| Crystal | Symmetry | Case | Theory | Result | expt. |
|---|---|---|---|---|---|
| Ba2LuBiO6 | Fm-3m | - | r²SCAN+rVV10 | formation energy -2.7 eV per atom | - |
| cupric molybdate-III | P-1 | - | r²SCAN | volume 11 Å³ per atom | volume = 11.13 Å³/atom (diffraction) |
| In3S4 | Fd-3m | no spin | r²SCAN | formation energy -0.7 eV per atom | - |
| boron nitride (BN) | P-6m2 | - | r²SCAN | density 0.99 g/cm³; cohesive energy 6.66 eV/atom; states at Fermi level 0.029 per eV per atom | BN (cubic (cBN), F-43m): density = 3.43 g/cm³ (293 K); BN (phase not stated): cohesive energy = 6.68 eV per atom (heats of formation) |
| NiCsO2 | Pna21 | - | r²SCAN+U | volume 18 Å³ per atom | - |
| copper(I) perrhenate (CuReO4) | I-4 | - | r²SCAN | volume 23 Å³ per atom | - |
| rubidium lead trifluoride (RbPbF3) | Pnma | - | r²SCAN | energy above competing phases 47 meV/atom; cohesive energy 3.89 eV/atom | - |
| TaO5As | Cmc21 | temperature: 1200 | PET-MAD | mean linear thermal expansion from 300 K to 1200 K in dynamics under a universal potential 3.7 10⁻⁶/K | - |
| LiLuTl | P63/mmc | - | r²SCAN | net magnetic moment 0.0 μB per atom | - |
| HoMgCu2Al2 | C2221 | - | r²SCAN | formation energy -0.3 eV per atom | - |
| cubic boron monophosphide | - | - | r²SCAN | net magnetic moment 0.0 μB per atom | - |
| Ga2CrMoO6 | R3 | - | r²SCAN | net magnetic moment 0.0 μB per atom | - |
| ThMn2BaO6 | P4/mmm | double counting: following, kelvin: 600 | PBEsol+DMFT at 600 K | magnetic ions' share of the states at the poorer edge of the gap by DMFT, taken as 0 if there is no gap or a wide band sets it 0.0 % | - |
| NaLiF2 | R-3m | - | HSE | calculated band gap 9.6 eV | - |
| NbTl2RbO4 | Imm2 | - | HSE | calculated band gap 3.7 eV | - |
| BiLa4KSe8 | I-4 | - | r²SCAN | calculated band gap 1.9 eV | - |
| double perovskite MnSr2TeO6 | P21/c | - | HSE | volume 13 Å³ per atom | - |
| SnCaBa | P-62m | - | r²SCAN | density 4.28 g/cm³; energy above competing phases 46 meV/atom; cohesive energy 3.24 eV/atom; states at Fermi level 0.01 per eV per atom | - |
| MoLaBO6 | P21 | - | r²SCAN+rVV10 | density 4.97 g/cm³; energy above competing phases 4 meV/atom; cohesive energy 6.60 eV/atom | - |
| U2RhBi2 | Pn-3m | - | r²SCAN+D4 | density 11.55 g/cm³; energy above competing phases 40 meV/atom; states at Fermi level 0.55 per eV per atom | - |
| NH4NiCl3 | I4/mcm | - | r²SCAN | net magnetic moment 0.0 μB per atom | - |
| half-Heusler ScAuSn | F-43m | no spin | GGA-PBE | density 8.67 g/cm³; cohesive energy 4.22 eV/atom | - |
| tetragonal BiCoO3 | P4mm | - | r²SCAN+rVV10 | net magnetic moment 0.0 μB per atom | - |
| LiScZr2O6 | Pmc21 | - | r²SCAN | formation energy -3.5 eV per atom | - |